crystal & symmetry & case & theory & result & experiment \\
\hline
ordered InSe$_{0.25}$S$_{0.75}$ & No. 164 & P$\bar{3}$m1 ordering, 0% unlike pairs & PBE+D3(BJ) & volume 26.9 Å³ per atom & - \\
SrHfO$_{3}$ & No. 63 & - & DFT (PBE) & computed smallest direct gap 3.999 eV & SrHfO3 (Pnma): band gap 6.1 eV (film, spectroscopic ellipsometry) \\